{"formula": "Mg₂Al₂Se₃Te₂", "sg": "No. 164", "case": "two-dimensional (2D) nanosheet, 2 layers", "xc": "HISS", "calculated smallest direct gap [eV]": 3.404, "hole mass (harmonic mean over directions) [m_e]": 0.541}
{"formula": "Cd2SnS2Se", "sg": "P3m1", "case": "(11-20) surface, 7.9 Å film", "xc": "HSE06", "calculated smallest direct gap [eV]": 1.335}
{"formula": "Zn₂WMoN₄", "sg": "No. 187", "xc": "r²SCAN+SOC", "calculated smallest direct gap [eV]": 1.702}
{"formula": "Bi₄S₃Se₃", "sg": "No. 26", "case": "(010) face, 11.5 Å film", "xc": "r²SCAN", "calculated smallest direct gap [eV]": 1.756}
{"formula": "Sr4PbS5", "sg": "I4/mmm", "case": "(100) surface, 8.4 Å film", "xc": "HISS", "calculated smallest direct gap [eV]": 2.900}
{"formula": "GeO2", "sg": "C2/m", "case": "(001) surface, 6.0 Å film", "xc": "HISS", "calculated smallest direct gap [eV]": 5.971, "measured": "bulk GeO2 (rutile, P42/mnm): band gap 4.68 eV (10 K, optical absorption)"}
{"formula": "Gd2S3-type yttrium oxide", "sg": "No. 62", "case": "(001) face, 19.2 Å film", "xc": "r²SCAN", "calculated smallest direct gap [eV]": 2.840, "measured": "bulk Y2O3 (Ia-3): band gap 5.6 eV (approximate value)"}
{"formula": "Cu₂SiS₃", "case": "(010) thin film, about 11 Å thick (on the ordered crystal's own axes)", "xc": "HSE06", "calculated smallest direct gap [eV]": 1.280}
{"formula": "RbCaCl3", "sg": "P4/mbm", "case": "(101) surface, 6.5 Å film", "xc": "TASK", "remark": "doubtful", "calculated smallest direct gap [eV]": 6.326}
{"formula": "NaBH₃", "sg": "No. 2", "case": "(010) face, 12.7 Å film", "xc": "r²SCAN+D3(BJ)", "calculated smallest direct gap [eV]": 4.955}
{"formula": "ZrPt₄S₅Se₅", "sg": "No. 8", "case": "two-dimensional (2D) nanosheet, 2 layers", "xc": "r²SCAN+D3(BJ)", "calculated smallest direct gap [eV]": 0.993}
{"formula": "H2InPO5", "sg": "P-1", "case": "(001) surface, 13.0 Å film", "xc": "r²SCAN", "calculated smallest direct gap [eV]": 4.011}
{"formula": "CdSbO₂Cl", "sg": "No. 11", "case": "(110) face, 13.2 Å film", "xc": "HSE06", "calculated smallest direct gap [eV]": 3.535}
{"formula": "Ba5SSe4", "sg": "Immm", "case": "(100) surface, 6.9 Å film", "xc": "HSE06", "calculated smallest direct gap [eV]": 1.900}
{"formula": "LaSeO₃F", "sg": "No. 11", "xc": "HSE06", "calculated smallest direct gap [eV]": 5.922}
{"formula": "In₂TeSe", "sg": "No. 164", "case": "two-dimensional (2D) nanosheet, 2 layers", "xc": "r²SCAN+D3(BJ)", "calculated smallest direct gap [eV]": 1.352}